Hf5Te in C2/m, no spin
functional: DFT (r2SCAN)
crystallographic density D_x: 12.74 g/cm³
E_coh: 5.84 eV/atom
density of states at the Fermi level: 0.637 per eV per atom

InTiHfN(10-10) in P-3m1
functional: r²SCAN+rVV10
work function Φ: 3.90 eV

GaNi9Sr2 in Cmmm
functional: DFT (r2SCAN)
atomic volume: 14.4 Å^3/atom

SrSi2O5 in Cmce
functional: DFT (r2SCAN)
shear modulus: 83 GPa

rhombohedral FeLaO3 in R-3c
functional: r²SCAN+U
max. atomic moment: 3.92 μ_B
J_s: 0.00 T
energetic preference for ferromagnetism over the lowest-lying alternative ordering: -253 meV per magnetic atom
measured: FeLaO3 (orthoferrite (perovskite), Pnma): saturation magnetisation 0.00829 T (298 K, weak net moment of canted antiferromagnet); FeLaO3 (orthorhombic perovskite, Pnma): ordered moment 4.6 μB (for Fe)

InAl3As4 in P-43m
functional: r²SCAN+rVV10
total magnetic moment per atom: 0.00 μB/atom

Sr4As2O in I4/mmm, (001) surface
functional: r²SCAN+rVV10
surface energy: 0.66 J m⁻²

Cr2Ba3S6 in R-3c
functional: harmonic phonons (r²SCAN, with PBEsol+U's Born charges)
r2SCAN frequency of the lowest optical mode at Γ (negative values denote imaginary frequencies): 61 1/cm
r2SCAN maximum zone-center phonon frequency without the nonanalytic correction: 325 1/cm
lowest r2SCAN phonon frequency at zone-boundary points q = G/2 (negative if imaginary): 45 1/cm
frequency of the most unstable phonon mode from r2SCAN (negative, or 0 if all modes are stable): 0 1/cm
max. phonon freq. (r2SCAN): 330 1/cm
average phonon frequency (r2SCAN): 182 1/cm

Cd4NaAs3 in R-3m
functional: DFT (r2SCAN)
shear modulus: 21 GPa
elastic modulus (E): 54 GPa

Cd7Hg8YO16(010) in C2/m
functional: DFT (r2SCAN)
work function Φ: 3.60 eV

Zr3N4 in C2/m, no spin
functional: DFT (r2SCAN)
heat of formation: -1.79 eV/atom

CuW7Ta24 in Fm-3m
functional: DFT (r2SCAN)
shear modulus: 64 GPa
elastic modulus (E): 174 GPa